First-principles data

Ga1 N4 Sc2 Y1 (Pm)
functional: r2SCAN0
theoretical energy gap: 3.78 eV

CaPbHf2O6 (Imm2), +2% biaxial strain in the (100) plane
functional: HSE06
theoretical energy gap: 4.39 eV

F6 K3 Zn1 (P-1), (001) biaxial strain, ε = -1.5%
functional: HSE03
remark: doubtful: a missing or small moment may come from starting with too little spin, or none
theoretical energy gap: 0.00 eV

Hf1 N4 Y3 (Cmmm)
functional: r2SCAN+rVV10
theoretical energy gap: 0.00 eV

Nb2 Ru1 (P-3m1), at the lattice parameters of Hf2Ru
functional: LDA
theoretical energy gap: 0.00 eV

S1 Sn4 Te3 (R-3m)
functional: HISS+SOC
theoretical energy gap: 0.00 eV

Br4 Cl2 Cs1 Hf1 Li1 (C2)
functional: HSE06
theoretical energy gap: 4.78 eV

anti-Ruddlesden-Popper Ba4Bi2O
functional: HSE06
theoretical energy gap: 1.07 eV

C1 N4 Nb4 W1 (P-6m2)
functional: HSE06
theoretical energy gap: 0.00 eV

LaCaCu2Ga2 (P-3m1)
functional: HSE06
theoretical energy gap: 0.00 eV

foordite SnNb2O6, -2.4% strain applied along the [100] axis
functional: HSE06
theoretical energy gap: 2.48 eV
experiment: unstrained SnNb2O6 (C2/c): band gap = 2.3 eV

As1 Ca2 N8 P3 (P1)
functional: DD-RSH-CAM
theoretical energy gap: 5.58 eV